Calculated properties

When Cu3Sn (Cmcm) is measured, a = 5.52, b = 47.79, c = 4.333 Å (293 K, diffraction, on the paper's own axes). With GGA-PBEsol, we obtain for epsilon-Cu$_{3}$Sn [Cmcm, #63] a cell length a of 5.442 Å, a unit-cell parameter b of 47.609 Å and a c-axis length of 4.268 Å.
Experiment gives Fe2O3 (R-3c) a = 5.036, c = 13.749 Å (α, hematite). Calculations on α-Fe2O3 [R-3c] with GGA-PBEsol yield a cell length a of 4.920 Å and a c-axis length of 13.645 Å.
When VNi3 (I4/mmm) is measured, a = 3.522, c = 7.184 Å (diffraction). Calculations on D022 VNi$_{3}$ with AM05 yield a cell length a of 3.477 Å and a c-axis length of 7.103 Å.
In experiments on SrB6 (Pm-3m), a = 4.2 Å (CaB6 type (D21)). With revPBE, we obtain for SrB6 [Pm-3m] a cell length a of 4.221 Å.
In experiments on EuIn2As2 (P63/mmc), a = 4.207, c = 17.849 Å (hexagonal, single crystal, 150 K, single-crystal X-ray diffraction). With r2SCAN+rVV10, we obtain for EuIn2As2 [P63/mmc] a cell length a of 4.216 Å and a c-axis length of 17.769 Å.
In the lab, Ta5Ge3 (I4/mcm) shows a = 6.599, c = 12.01 Å (α). With vdW-DF3-opt2, we obtain for Ta5Ge3 [I4/mcm] a cell length a of 6.628 Å and a c-axis length of 12.010 Å.
Experimentally, La2O3 (Ia-3) has a = 11.4 Å (C-rare earth (bixbyite), not the stable form). Calculations on cubic lanthanum sesquioxide [Ia$\bar{3}$, #206] with vdW-DF2 yield a cell length a of 11.610 Å.
Experimentally, CeNiC2 (Amm2) has a = 3.875, b = 4.548, c = 6.16 Å (orthorhombic CeNiC2-type, 300 K, Amm2 setting, powder XRD, on the paper's own axes). With GGA-PBE, we obtain for CeNiC$_{2}$ [Amm2, #38] a cell length a of 3.837 Å, a unit-cell parameter b of 4.540 Å and a c-axis length of 6.004 Å.
In the lab, CeRu2Si2 (I4/mmm) shows a = 4.19, c = 9.78 Å. With rVV10, we obtain for CeRu2Si2 [I4/mmm] a cell length a of 4.231 Å and a c-axis length of 9.755 Å.
Experimentally, CsIO3 (R3m) has a = 6.605 Å. With vdW-DF2, we obtain for CsIO3 [R3m] a cell length a of 6.734 Å and a c-axis length of 8.405 Å.
In experiments on Sb2S3 (Pnma), a = 11.311, b = 3.836, c = 11.229 Å (diffraction, on the paper's own axes). With HSE06 hybrid DFT, we obtain for stibnite Sb2S3 [Pnma] a cell length a of 12.105 Å, a unit-cell parameter b of 3.823 Å and a c-axis length of 11.388 Å.
Experimentally, LaBr3 (P63/m) has a = 7.97, c = 4.51 Å (Y(OH)3 type). Calculations on hexagonal lanthanum tribromide with GGA-PBEsol yield a cell length a of 7.929 Å and a c-axis length of 4.447 Å.
Experimentally, MoBr3 (Pmmn) has a = 6.06, b = 11.423, c = 6.595 Å (diffraction, on the paper's own axes). With r2SCAN+D3, we obtain for MoBr3 [Pmmn] a cell length a of 6.139 Å, a unit-cell parameter b of 11.447 Å and a c-axis length of 6.610 Å.
Calculations on Rb$_{3}$Nb$_{2}$AsSe$_{11}$ [Cc, #9] with r2SCAN+D3 yield a cell length a of 15.106 Å, a unit-cell parameter b of 13.227 Å, a c-axis length of 10.042 Å and an angle β between lattice vectors a and c of 99.98 degrees.
Experiment gives Ba3NiTa2O9 (P-3m1) a = 5.755, c = 7.075 Å (diffraction). Calculations on barium nickel tantalate (Ba$_{3}$NiTa$_{2}$O$_{9}$) [P$\bar{3}$m1, #164] with GGA-PBEsol yield a cell length a of 5.715 Å and a c-axis length of 7.034 Å.
As measured, ReB4 (P63/mmc) has a = 2.93, c = 10.815 Å (hexagonal, puckered boron layers linked by B2 dumbbells, 300 K, synchrotron powder XRD). With optB88-vdW, we obtain for rhenium tetraboride (ReB$_{4}$) [P6$_{3}$/mmc, #194] a cell length a of 2.943 Å and a c-axis length of 10.837 Å.